First-principles data

In the lab, Co2FeGa (Fm-3m) shows a saturation moment per atom of 1.292 μB. Within r2SCANh, Co2FeGa [Fm-3m] is found to have a magnetization M of 1.34 Bohr magnetons per atom.
Experiment gives Zn2Mo3O8 (P63mc) a volume of 11.03 Å³/atom (293 K, diffraction). Within PBE, Zn2Mo3O8 [P63mc] is found to have an average volume per atom of 11.3 Å3/atom.
Measurements on PbSe (Fm-3m) find a bulk modulus of 54 GPa (cubic, from single-crystal elastic constants). clausthalite (lead selenide) was studied in PET-OMAD, Reuss's bound at 300 K, on a structure that the potential relaxed and DFT didn't, where its bulk modulus K equals 44 GPa.
Within r2SCAN+D3, K3GdF6 [P21/c] (remark: the highest of several in any direction; with HSE06's ε∞) is found to have a zone-center LO phonon frequency of 446 1/cm.
As measured, K3B6O10Cl (R3m) has a volume of 12.91 Å³/atom (293 K, diffraction). K3B6O10Cl (KBOC) [R3m, rhombohedral] was studied in LDA, where its average volume per atom equals 12.4 Å3/atom.
Experimentally, ZrW2O8 (P213) has a C44 of 27.4 GPa (alpha, cubic, 300 K, resonant ultrasound). Within SCAN, ZrW2O8 [P213] is found to have a c33 of 152 GPa, a c44 of 27.9 GPa and a c66 of 27.9 GPa.
Within r²SCAN, NaCl-type ytterbium monoselenide is found to have a cohesive energy (Ec) of 4.54 eV atom⁻¹.
When InSb2S4Cl (C2/m) is measured, the band gap is 1.8 eV (UV-vis diffuse reflectance). Within HISS, InSb2S4Cl [C2/m] (on the r2SCAN+rVV10 structure) is found to have a calculated direct band gap of 2.56 eV.
In experiments on Tl (P63/mmc), the shear modulus is 2.71 GPa, the Young's modulus is 7.94 GPa (polycrystal, 298 K), the Poisson's ratio is 0.45 (polycrystal, 295 K), the C11 is 41.9 GPa (α-Tl, hcp), the C12 is 35.4 GPa (alpha, hcp, single crystal, 295 K, adiabatic) and the C13 is 29.9 GPa (hexagonal, single crystal, 298 K). Within PBE, hcp thallium is found to have a shear modulus (isotropic average) of 6.16 GPa, an effective isotropic Young modulus Y of 17.2 GPa, an isotropic Poisson's ratio of 0.394, a c11 of 32.1 GPa, a c12 of 24.5 GPa and a c13 of 21.4 GPa.
Tl2Hg3S4 [C2/c] was studied in PBE (remark: it relaxed far from the starting structure), where its calculated direct band gap equals 1.89 eV.
In experiments on CdO (Fm-3m), the zone-centre LO phonon is 527 cm⁻¹ (cubic). Within RPBE, B1 cadmium oxide (remark: the same as its TO mode, since it is a metal in this method) is found to have a zone-center LO phonon frequency of 207 1/cm.
Within r2SCANh, Fe7C3 [Pnma] is found to have a formation enthalpy of 0.32 eV atom⁻¹.
Within vdW-DF3-opt2, Tm2CdS4 thiospinel is found to have a formation enthalpy of -1.75 eV atom⁻¹.
Experimentally, Li2CdGeS4 (Pmn21) has a = 7.737, b = 6.85, c = 6.369 Å (single crystal, 295 K, single-crystal X-ray diffraction, on the paper's own axes). wurtzite-stannite Li2CdGeS4 was studied in r2SCAN+rVV10, where its unit cell dimension a equals 7.743 Å, its b lattice parameter equals 6.807 Å and its lattice constant c equals 6.369 Å.
When Dy2O3 (Ia-3) is measured, the formation enthalpy is -1866 kJ/mol (298 K). Within PBEsol, bixbyite dysprosium oxide is found to have a formation enthalpy of -3.67 eV atom⁻¹.
Measurements on Bi2Te3 (R-3m) find a refractive index of 9.2. rhombohedral Bi2Te3 [R-3m] was studied in HSE06+D3 (remark: of the electrons alone, at long wavelengths), where its refractive index n equals 5.54 and its linear birefringence equals 0.689.
the strontium manganese arsenide SrMn2As2 [P-3m1, trigonal] was studied in BEEF-vdW (remark: in its own antiferromagnetic order), where its magnetization M equals 0.00 Bohr magnetons per atom.
T′-neodymium cuprate was studied in LDA (remark: the same as without the splitting, since it is a metal in LDA), where its ω_max(Γ) with LO-TO splitting equals 530 1/cm.
In experiments on SmAlO3 (Pnma), the shear modulus is 123 GPa (perovskite, isotropic aggregate). Within vdW-DF3-opt2, SmAlO3 [Pnma] is found to have a shear modulus (isotropic average) of 118 GPa, an effective isotropic Young modulus Y of 293 GPa, an isotropic Poisson's ratio of 0.244, a c11 of 298 GPa, a c12 of 103 GPa and a c13 of 114 GPa.
Within MS2, BaV2O6·H2O [P212121, orthorhombic] is found to have a formation enthalpy of -2.27 eV atom⁻¹.
Within revPBE, Ti2CS [P63/mmc] is found to have a c33 of 341 GPa, a c44 of 150 GPa and a c66 of 114 GPa.
Within HSE06, A15 Nb3Au is found to have a Nb spin moment of 0.28 Bohr magnetons.
In the lab, In2Te3 (F-43m) shows a volume of 35.18 Å³/atom (diffraction). Within PET-MAD (a learned potential that was trained on r2SCAN), at its own relaxed structure and not DFT's, In2Te3 (indium(III) telluride) [Imm2, orthorhombic] is found to have an average volume per atom of 36.9 Å3/atom.
Within MS2, CaWO4 [I41/a] is found to have a calculated bandgap energy of 4.41 eV.
As measured, CoCr2O4 (Fd-3m) has a saturation moment per atom of 0.0257 μB (spinel, 0 K). Within vdW-DF3-opt2, spinel cobalt chromite is found to have a magnetization M of 0.00 Bohr magnetons per atom.
When YRh (Pm-3m) is measured, the volume is 19.77 Å³/atom (diffraction). B2 YRh was studied in revPBE+D3, where its average volume per atom equals 19.2 Å3/atom.
As measured, InF3 (R-3c) has a volume of 15.19 Å³/atom (diffraction). InF3 (indium fluoride) [R-3c, rhombohedral] was studied in rVV10, where its average volume per atom equals 14.6 Å3/atom.
When NiSe2 (Pa-3) is measured, a = 5.95 Å (pyrite type). cubic nickel diselenide was studied in AM05, where its unit cell dimension a equals 5.821 Å.
In the lab, CeAl2 (Fd-3m) shows a bulk modulus of 69 GPa. cubic Laves phase cerium dialuminide was studied in revPBE, where its bulk modulus K equals 69 GPa.
As measured, ThSi2 (P6/mmm) has a formation enthalpy of -174.1 kJ/mol, or -0.6015 eV/atom (hexagonal, 298 K). Within RPBE, β-thorium disilicide is found to have a formation enthalpy of -0.60 eV atom⁻¹.
Within PBE+D3, LiEuPSe4 [Ama2] is found to have an average volume per atom of 24.1 Å3/atom.
Within OFR2, L12 trinickel silicide is found to have a magnetization M of 0.00 Bohr magnetons per atom.